Simulation summary

Measurements on MgY (Pm-3m) find a volume of 27.65 Å³/atom (diffraction). Calculations on B2 MgY (space group Pm3̄m, No. 221) with optB88-vdW yield a cell volume per atom of 28 A^3/atom. Calculations on Cd10SSe9 (space group Cm) with Stillinger-Weber (force field) yield a cell volume per atom of 27 A^3/atom. When AuZn (Pm-3m) is measured, the volume is 16.23 Å³/atom (diffraction). Calculations on cubic intermetallic AuZn (space group Fd3̄m, No. 227) with DFT (PBEsol) yield a cell volume per atom of 16 A^3/atom. Calculations on monoclinic HgSeTe₇Zn₇ (space group Pm, No. 6) (uniaxial strain ∥ [001]: +2%) with Stillinger-Weber (force field) yield a cell volume per atom of 28 A^3/atom.